{"compound": "kesterite Ag₂CdSe₄Sn", "method": "HSE06", "calculated band gap [eV]": 0.88}
{"compound": "LiInO2", "space_group": "I41/amd", "method": "an optimally tuned hybrid with spin-orbit coupling", "calculated band gap [eV]": 4.09, "experiment": "band gap = 4.0 eV (tetragonal, powder, UV-vis diffuse reflectance)"}